1. HgNb3 (Pm-3n, No. 223): DFT-LDA atomic volume 17.5 A^3/atom
2. CHf2N (P4/nmm, No. 129), (2+2) SL: DFT (PBE) atomic volume 12.1 A^3/atom
3. CHfNZr (P3m1, No. 156), (1+1) SL: PET-MAD-S 1.6 (machine-learned potential) atomic volume 12.3 A^3/atom
4. CHg2Mn6N (P4/mmm, No. 123): MACE-MPA-0 (machine-learned potential) atomic volume 12.9 A^3/atom
5. B2 LiMg (Pm-3m): vdW-DF atomic volume 20.6 A^3/atom
6. Br3Cl3LaY (P3, No. 143), (2+2) SL: DFT (PBEsol) atomic volume 26.7 A^3/atom
7. InGaSb2 (P3m1), 3 + 3 superlattice: r2SCAN meta-GGA atomic volume 32.1 A^3/atom
8. MoSSe2TeTi (Pm, No. 6), (2+2) SL: rev-vdW-DF2 atomic volume 21.7 A^3/atom
9. WMoS4 (P-6m2): PBE+D3(BJ) atomic volume 17.3 A^3/atom
10. NbPS2SbTa (Pm, No. 6), (2+2) SL: PET-OMAD-S (machine-learned potential) atomic volume 18.7 A^3/atom
11. Al2As2InP (P3m1, No. 156): PET-OMat-S (machine-learned potential) atomic volume 24.5 A^3/atom
12. Cu3Se2 (P4mm, No. 99): PET-OMat-S (machine-learned potential) atomic volume 17.0 A^3/atom; vs experiment: Cu3Se2 (P-421m): volume = 17.54 Å³/atom (diffraction)
13. wurtzite gallium antimonide: MACE-MPA-0 (machine-learned potential) atomic volume 29.7 A^3/atom
14. AlAsGaSb (Pm, No. 6), (1+1) SL: DFT-LDA atomic volume 25.3 A^3/atom
15. Ge2NiPd (P2_1/m, No. 11), (1+1) SL: vdW-DF-cx atomic volume 14.8 A^3/atom
16. TiVO4 (P-421m), 2 + 2 superlattice: DFT (PBEsol) atomic volume 10.0 A^3/atom
17. MoSe4W (P-6m2, No. 187): PBE+D3(BJ) atomic volume 19.7 A^3/atom
18. ScTlS2 (R-3m): DFT (PBEsol) atomic volume 22.2 A^3/atom
19. CNbSTa (Imm2, No. 44): DFT (PBE) atomic volume 13.5 A^3/atom
20. Cu2GaO4Sc (P-3m1, No. 164), (1+1) SL: DFT (PBEsol) atomic volume 11.7 A^3/atom
21. LiNaSeTe (P3m1, No. 156), (4+4) SL: PET-OMAD-S (machine-learned potential) atomic volume 24.8 A^3/atom
22. AgAuCu2 (P3m1, No. 156): DFT (PBEsol) atomic volume 14.5 A^3/atom
23. hexagonal-diamond germanium: GFN1-xTB (tight binding) atomic volume 24.4 A^3/atom; vs experiment: Ge (Fd-3m): volume = 22.63 Å³/atom (diffraction)
24. Mg3P4Sb2 (P-43m, No. 215): vdW-DF-cx atomic volume 26.1 A^3/atom
25. AlBrLiP (P6_3mc, No. 186): DFT (PBEsol) atomic volume 24.1 A^3/atom
26. chalcopyrite AgGaSe2 (I-42d): r²SCAN+D3(BJ) atomic volume 24.4 A^3/atom; vs experiment: volume = 24.26 Å³/atom (diffraction)
27. AsMoP2SbW (Pm, No. 6), (2+2) SL: rSCAN atomic volume 17.0 A^3/atom
28. FeMnSi4W2 (Pmc2_1, No. 26), (2+2) SL: MACE-MPA-0 (machine-learned potential) atomic volume 13.1 A^3/atom
29. Ba2F2BrCl (P4mm), 1 + 1 superlattice: PET-MAD-S 1.6 (machine-learned potential) atomic volume 24.5 A^3/atom
30. Cd2AsCl (P3m1): DFT (PBE) atomic volume 30.9 A^3/atom
31. GePt2Ru2Si3 (Pm, No. 6): DFT (PBE) atomic volume 14.8 A^3/atom
32. HgSSeZn (P3m1, No. 156): DFT-LDA atomic volume 23.2 A^3/atom